compound & space group & case & method & remark & result & experiment \\
\hline
Sb$_{5}$Al$_{2}$P$_{2}$As$_{5}$ & R3m & - & GGA-PBEsol & - & formation energy 0.09 eV per atom & - \\
NiAs-type BiNi & - & biaxial ε$_{∥}$ = +0.8%, (11$\bar{2}$0) plane & LDA & - & density of states within about 0.2 eV of the Fermi level 0.655 states/eV per atom & - \\
GaIn$_{4}$As$_{5}$ & R3m & - & GGA-PBEsol & - & volume 27.1 Å³ per atom & - \\
Zr$_{3}$VSSe$_{7}$ & P3m1 & - & PBE+D3(BJ) & - & density of states within about 0.4 eV of the Fermi level 0.334 states/eV per atom; spin polarisation near the Fermi level 50.42 %; largest spin moment on one atom 1.239 μB & - \\
B2 AlCo & Pm$\bar{3}$m & -1% uniaxial strain parallel to [111] & MACE-MPA-0 (machine-learned potential) & without LO-TO splitting & highest zone-center phonon frequency 307 cm⁻¹ & - \\
CdCl2-type NiCl$_{2}$ & - & - & PET-OMat-S+D3(BJ) (machine-learned potential) & - & lowest optical phonon at the zone centre (negative if imaginary) 169.0 cm⁻¹ & - \\
Al$_{3}$In$_{2}$PAs$_{4}$ & Cm & - & r²SCAN & - & mean electron effective mass 0.11 electron masses & - \\
Zn2Pb2As3P & R3m & - & PET-MAD-S 1.6 (machine-learned potential) & without LO-TO splitting & highest zone-center phonon frequency 293 cm⁻¹ & - \\
MoLiC$_{2}$ & R$\bar{3}$m & - & r²SCAN & - & volume 10.6 Å³ per atom & - \\
SnGeBi2Te5 & Cm & - & PET-MAD-S 1.6 (machine-learned potential) & - & volume 34.3 Å³ per atom & - \\
rhombohedral Sb$_{2}$Se$_{3}$ & - & - & PET-MAD-S 1.6+D3(BJ) (machine-learned potential) & - & shear modulus (Hill average) 22.14 GPa; Young's modulus (Hill average) 55.61 GPa; elastic constant C11 77.42 GPa; elastic constant C12 21.61 GPa; elastic constant C13 24.72 GPa; elastic constant C33 50.40 GPa & - \\
W2MoO9 & Cmmm & -2.25% biaxial strain in the (001) plane & GGA-PBEsol & - & energy relative to the unstrained cell 23.63 meV/atom; mean in-plane stress, positive in tension -11.26 GPa & - \\
TiZrN$_{2}$ & Pmmn & - & PET-OMat-S (machine-learned potential) & - & volume 10.9 Å³ per atom & - \\
Au$_{5}$Ag$_{3}$ & I4/mmm & biaxial ε$_{∥}$ = +1%, (110) plane & GGA-PBE & - & volume 17.8 Å³ per atom & - \\
SnRb$_{4}$S$_{4}$ & P$\bar{4}$3m & lattice parameters set to Cs$_{4}$SnS$_{4}$ values & GGA-PBE & - & calculated smallest direct gap 1.736 eV & - \\
RbSr2AsBr2 & P-6m2 & - & GGA-PBEsol & - & hole mass (harmonic mean over directions) 0.618 m_e; shear modulus (Hill average) 13.60 GPa; Young's modulus (Hill average) 34.57 GPa; elastic constant C11 44.10 GPa; elastic constant C12 20.39 GPa & - \\
B1 BaTe & - & -2.4% uniaxial strain parallel to [001] & PET-OMat-S (machine-learned potential) & - & volume 43.8 Å³ per atom & unstrained BaTe (Fm-3m): volume 42.62 Å³/atom (diffraction) \\
ScInN2 & R-3m & - & GGA-PBE & - & calculated band gap 1.05 eV & - \\
tetragonal ZrO$_{2}$ & - & - & BLYP & without LO-TO splitting & highest zone-center phonon frequency 611 cm⁻¹ & highest zone-centre phonon 648 cm⁻¹ (tetragonal, powder, Raman spectroscopy) \\
SnCuO$_{2}$ & P4mm & - & vdW-DF2 & - & formation energy -1.04 eV per atom & - \\
Mn2PtNi5 & P4/mmm & - & GGA-PBEsol & - & volume 11.5 Å³ per atom & - \\
GaIn$_{3}$Te$_{2}$Se$_{2}$ & P3m1 & biaxial ε$_{∥}$ = +0.5%, (0001) plane & HSE06@PBE & - & calculated band gap 0.69 eV & - \\
Cd$_{3}$Mn$_{3}$O$_{8}$ & C2/m & -0.75% uniaxial strain parallel to [010] & GGA-PBEsol & - & volume 11.9 Å³ per atom & - \\
FeMnVTi & P4mm & at 10 gigapascals & PET-OMAD-S (machine-learned potential) & - & volume 11.4 Å³ per atom & - \\
zincblende MgSe & - & - & PET-MAD-S 1.6 (machine-learned potential) & - & bulk modulus 47 GPa & MgSe (Fm-3m): bulk modulus 62.8 GPa (powder, energy-dispersive X-ray diffraction under pressure) \\
Mo3ReS8 & P-6m2 & -1.2% biaxial strain in the (0001) plane & rev-vdW-DF2 & - & density of states within about 0.4 eV of the Fermi level 0.252 states/eV per atom & - \\
CaCN$_{2}$ & R$\bar{3}$m & +2.4% uniaxial strain parallel to [11$\bar{2}$0] & GW (G₀W₀@PBE) & - & calculated smallest direct gap 5.980 eV & - \\
B1 RbCl & - & - & AM05 & - & mean electron effective mass 0.44 electron masses & electron mass 1.03 m_e (polaron mass, cyclotron resonance) \\
GaAs & - & -4.5% uniaxial strain parallel to [111] & GFN1-xTB (tight binding) & - & lowest optical phonon at the zone centre (negative if imaginary) 215.3 cm⁻¹ & - \\
NbFePb$_{2}$O$_{6}$ & P4/mmm & -0.8% uniaxial strain parallel to [001] & PET-OMat-S (machine-learned potential) & - & volume 13.3 Å³ per atom & - \\
orthorhombic Ba$_2$SrHfTi$_2$O$_9$ & Cmmm & (001) biaxial strain, ε = +1% & r²SCAN & - & longest distance from Sr to its first shell of neighbours 2.877 Å; strain normal to the (001) plane -0.594 % & - \\
Al$_{3}$As$_{2}$Sb & I$\bar{4}$m2 & biaxial ε$_{∥}$ = -2%, (001) plane & B3LYP & - & calculated band gap 2.36 eV & - \\